According to DFT-PBEsol, europium diselenide (I4/mcm) (remark: in its own antiferromagnetic order) has a net magnetic moment μ of 0.00 μB/atom. As measured, it has a saturation moment per atom of 2.333 μB (tetragonal, single crystal, in a saturating field, 2 K, isothermal magnetisation). At the LAK level, CsErZnTe3 (Cmcm) shows a volume per atom of 37.8 Å³ per atom. When it is measured, the volume is 35.01 Å³/atom (153 K, diffraction). At the BEEF-vdW level, beta-magnesium molybdate (C2/m) shows a calculated bandgap of 3.73 eV. Experimentally, it has an optical gap of 4.97 eV (the energy at which the edge's Urbach tails converge, from 100 to 500 K, by optical absorption, on a single crystal). According to DFT (LDA), zircon-type LuVO4 (I41/amd) (remark: the highest of several in any direction) has an ωLO(q → 0) of 977 cm⁻¹. According to rVV10, L12 Mn3Ir (Pm-3m) has a spin moment at the Mn site of 2.50 μ_B. Experimentally, it has an ordered moment of 2.6 μB (L12 (AuCu3 type), for Mn). At the BLYP level, B31 rhodium germanide shows a lattice constant a of 5.715 Å, a cell length b of 3.641 Å and a c-axis length of 6.438 Å. Experiment gives it a = 5.704, b = 3.215, c = 6.504 Å (orthorhombic MnP-type, Pnma setting, single crystal X-ray diffraction, on the paper's own axes). According to r2SCAN+D4, potassium lead chloride (P21/c) (remark: it relaxed far from the starting structure) has a polycrystalline shear modulus G of 12.8 GPa, an isotropic Young's modulus of 33.1 GPa, an aggregate Poisson's ratio of 0.293, an elastic stiffness constant C11 of 46.5 GPa, an elastic stiffness constant C12 of 20.3 GPa and an elastic stiffness constant C13 of 21.9 GPa. As measured, it has a shear modulus of 11 GPa (monoclinic, G44 component) and a Young's modulus of 29.9 GPa (E1, approximate). According to DFT-HSE06, α-yttrium has a T_Debye of 272 K. Experimentally, Y (P63/mmc) has a Debye temperature of 256 K (low temperature). According to PBE0, YAB (YAB) (R32) has a T_Debye of 790 K. In experiments on it, the Debye temperature is 820 K (calorimetric, approximate value, from 1.5-25 K data, specific heat). At the DFT-PBE level, rock-salt rubidium bromide shows a total (electronic + ionic) dielectric constant of 5.7. Experimentally, it has a static permittivity of 4.7 (bulk). At the revPBE+D3 level, zircon-type europium orthovanadate shows a volume per atom of 14.2 Å³ per atom. At the revPBE+D3 level, wurtzite cadmium sulfide (remark: the highest polar mode's) shows a TO phonon wavenumber at the Brillouin zone centre of 239 cm⁻¹. In the lab, it shows a zone-centre TO phonon of 235 cm⁻¹ (wurtzite, single crystal, E1).